DFT results

ordered W0.75Mo0.25Se2 in P-6m2, hexagonal, I substitutional on Se (I_Se) (site 2 of 4), 1/32 substitution by GFN1-xTB (tight binding) -> calculated widest gap in the density of states around EF 0.772 eV, calculated occupied-unoccupied gap 0.000 eV
CuAu-I ordered In0.5Ga0.5As in P-4m2, tetragonal, Sn substitutional on In (Sn_In), 12.5% Sn doping by PBEsol -> calculated occupied-unoccupied gap 0.000 eV
(001)-oriented B1 YBi surface, slab thickness = 18.7 Å by PBEsol -> calculated band gap Eg 0.00 eV; vs measured: bulk YBi (Fm-3m): band gap = 0 eV (metallic, no gap)
Na2CoGaO4 in C2/m, (010) surface, 7.3 Å film by r2SCAN+rVV10 -> γ_surf 1.94 J m⁻²
Au3AgIn in P3m1, (11-20) surface, 4.6 Å film by PBE -> vacuum work function 4.68 eV
ordered Zn0.25Cd0.75O in Pm-3m, cubic by r2SCAN -> isotropic shear modulus μ (Hill approximation) 56.51 GPa, VRH-averaged elastic modulus E 151.3 GPa, isotropic Poisson ratio (VRH) 0.339, vL (polycrystal) 5.432 km/s, transverse elastic wave velocity in the polycrystal 2.683 km/s, Debye temperature (elastic) 388.1 K
SnGeSi6O16 in C2 by rigid-ion Morse (force field) -> volume per atom 14.8 Å³ per atom
Ag3Pd in Pm-3m, cubic by RPBE (remark: doubtful: it includes the strain energy of another functional's geometry) -> heat of formation -0.04 eV atom⁻¹